Simulation summary

Task: estimate the HSE06 result for RbGe3As3 [Pnma].
Answer: calculated min. direct gap 1.52 eV and calculated band gap with SOC 1.47 eV

Task: estimate the HSE06+D3 result for Ca1 Sb4 Te7 [P-3m1, trigonal].
Answer: calculated min. direct gap 0.45 eV, calculated band gap with SOC 0.00 eV, ρ 6.43 g/cm³ and energy relative to the most stable decomposition products 28 meV per atom

Task: estimate the HSE06 result for C3 N6 Sm2 [C2/m, monoclinic] (remark: 4f levels left out).
Answer: calculated min. direct gap 3.73 eV and calculated band gap with SOC 3.56 eV

Q: What does HSE06 give for Bi2 Cs1 Cu1 S4 [Cmc2_1, orthorhombic]?
A: The calculated min. direct gap is 1.29 eV.

Task: estimate the HSE06 result for O4 Se1 Sr1 [P2_1/c, monoclinic].
Answer: calculated min. direct gap 5.94 eV and calculated band gap with SOC 5.92 eV

Task: estimate the HSE06 result for Ca5ZnO6 [C2/m].
Answer: calculated min. direct gap 5.15 eV

Q: What does HSE06 give for O3 Pr1 Sc1 [Pnma, orthorhombic] (remark: 4f levels left out)?
A: The calculated min. direct gap is 6.09 eV.
In experiments on it, the band gap is 4.74 eV.

Q: What does HSE06 give for As1 P3 Si2 Zn2 [C2, monoclinic]?
A: The calculated min. direct gap is 1.90 eV.

Task: estimate the HSE06 result for AgCuHgSnTe4 [I-4].
Answer: calculated min. direct gap 0.26 eV and calculated band gap with SOC 0.00 eV

Task: estimate the HSE06 result for N11 Si6 Y3 [P4bm, tetragonal].
Answer: calculated min. direct gap 4.38 eV, calculated band gap with SOC 4.34 eV, ρ 4.13 g/cm³ and energy relative to the most stable decomposition products -47 meV per atom

Task: estimate the HSE06 result for Gd1 I6 K1 Rb2 [C2, monoclinic].
Answer: calculated min. direct gap 4.33 eV and calculated band gap with SOC 3.79 eV

Q: What does HSE06 give for Na3YSi2O7 [P63]?
A: The calculated min. direct gap is 5.79 eV and the calculated band gap with SOC is 5.76 eV.

Task: estimate the HSE06 result for N4 W1 Zn3 [Pmm2, orthorhombic].
Answer: calculated min. direct gap 2.27 eV and ρ 7.14 g/cm³

Q: What does HSE06 give for H2 O1 Sr1 [P4/nmm, tetragonal]?
A: The calculated min. direct gap is 4.25 eV, the ρ is 3.82 g/cm³ and the energy relative to the most stable decomposition products is 6 meV per atom.

Q: What does HSE06 give for Cu1 Pd1 Rb1 S5 [P2_1/m, monoclinic]?
A: The calculated min. direct gap is 2.05 eV.

Q: What does HSE06+D3 give for Ba1 O6 Te2 [Cmcm, orthorhombic]?
A: The calculated min. direct gap is 4.19 eV, the calculated band gap with SOC is 3.51 eV, the ρ is 6.34 g/cm³ and the energy relative to the most stable decomposition products is -15 meV per atom.

Q: What does HSE06 give for Ag1 Pb1 Sb1 Te3 [P3m1, trigonal]?
A: The calculated min. direct gap is 0.74 eV.

Task: estimate the HSE06 result for SrIn2O4 [Fd-3m].
Answer: calculated min. direct gap 3.30 eV and calculated band gap with SOC 3.30 eV
Experimentally, SrIn2O4 (Pnma) has an optical gap of 3.8 eV (from a Tauc plot, at an unstated temperature, by diffuse reflectance, on a powder). Experimentally, SrIn2O4 (tunnel structure, Pnma) has a band gap of 3.6 eV.

Q: What does HSE06 give for Nb2 O15 Sb4 [P2_1, monoclinic]?
A: The calculated min. direct gap is 3.47 eV.

Q: What does HSE06+D3 give for S2 Sn1 [P4_2/nmc, tetragonal]?
A: The calculated min. direct gap is 2.09 eV, the calculated band gap with SOC is 2.07 eV, the ρ is 4.09 g/cm³ and the energy relative to the most stable decomposition products is 108 meV per atom.
Experimentally, S2 Sn1 (P-3m1) has a smallest direct gap of 2.88 eV (optical measurement) and a band gap of 2.1 eV (n-type). Experimentally, S2 Sn1 (berndtite, P-3m1) has a density of 4.5 g/cm³ (synthetic).

Q: What does HSE06 give for schafarzikite-type ZnSb2O4?
A: The calculated min. direct gap is 3.75 eV, the ρ is 5.60 g/cm³ and the energy relative to the most stable decomposition products is 6 meV per atom.

Task: estimate the HSE06 result for 2H-WSe2 [P63/mmc].
Answer: calculated min. direct gap 2.04 eV
When WSe2 (P63/mmc) is measured, the smallest direct gap is 1.71 eV (2H, 77 K, A exciton transition energy, exciton binding not added).

Task: estimate the HSE06 result for calcium-ferrite-type CaCo2O4.
Answer: calculated min. direct gap 3.56 eV

Q: What does HSE06 give for Cl1 I1 Pt1 [P-1, triclinic]?
A: The calculated min. direct gap is 2.38 eV.